First-principles data

Task: estimate the HSE06+D3 result for CB4Cl6O [R3m] (+1.5% shear strain between [0001] and [11-20]).
Answer: calculated band-gap energy 5.4 eV

Task: estimate the LDA result for Ir2Pt7 [P-31m].
Answer: calculated band-gap energy 0.0 eV

Task: estimate the WC+SOC result for Al12Hf [Fm-3m].
Answer: calculated band-gap energy 0.0 eV

Q: What does HSE give for VSn2Ga3Ca3O14 [P321]?
A: The calculated band-gap energy is 3.2 eV.

Task: estimate the HSE result for orthorhombic Re2U (biaxial ε∥ = +2%, (001) plane).
Answer: calculated band-gap energy 0.0 eV

Task: estimate the r2SCAN+SOC result for MnGe [Pm-3m].
Answer: calculated band-gap energy 0.0 eV
In experiments on MnGe (P213), the band gap is 0 eV (a metal, no gap).

Task: estimate the DD-RSH-CAM result for C14H18Au2Cl4N2 [C2/m] (biaxial ε∥ = +0.75%, (001) plane).
Answer: calculated band-gap energy 4.0 eV

Task: estimate the HSE06+D3 result for C6H10S2 [P21/c].
Answer: calculated band-gap energy 4.7 eV

Q: What does r2SCAN+D3(BJ) give for Ga4Al4Se7S [P3m1]?
A: The calculated band-gap energy is 1.4 eV.

Q: What does HSE give for Ti2MgN [C2/m] (at the lattice parameters of MgZr2N)?
A: The calculated band-gap energy is 0.0 eV.

Task: estimate the HSE result for Si2PN3 [P21] (on the lattice of Ge2PN3).
Answer: calculated band-gap energy 2.7 eV

Q: What does HSE12 give for Pt4Ti2HfSb4 [Ama2]?
A: The calculated band-gap energy is 1.5 eV.